r2SCAN meta-GGA run on Y4MnFe3O12 (P21/c) finished: spin polarisation of a current along its best direction = 0.0 %, largest altermagnetic splitting = 0.00 eV, mean altermagnetic splitting = 0.000 eV, lead of the best altermagnetic order over the best other = -5.5 meV per magnetic atom
r2SCAN meta-GGA run on sodium orthophosphate (P-421c) finished: density = 2.84 g/cm³, energy above competing phases = 36 meV/atom, cohesive energy = 4.58 eV/atom
r²SCAN+rVV10 run on B2 lanthanum monoarsenide finished: volume = 26 Å³/atom [experiment: LaAs (Fm-3m): volume 29.09 Å³/atom (diffraction)]
r²SCAN+U run on pyroxmangite (manganese(II) metasilicate) finished: formation energy = -2.7 eV/atom [experiment: MnSiO3 (rhodonite, P-1): formation enthalpy -1320.9 kJ/mol, or -2.738 eV/atom (298.15 K)]
r2SCAN meta-GGA run on skutterudite iridium triarsenide finished: volume = 19 Å³/atom [experiment: volume 18.97 Å³/atom (diffraction)]
HSE06 hybrid DFT run on CuAl4P3S2 (I-4m2) finished: calculated band gap = 2.1 eV
r2SCAN meta-GGA run on Li3In2GaSn3 (Imm2) finished: volume = 24 Å³/atom
r2SCAN meta-GGA run on CuNi2O3 (P3121) finished: magnetic moment = 0.0 μB/atom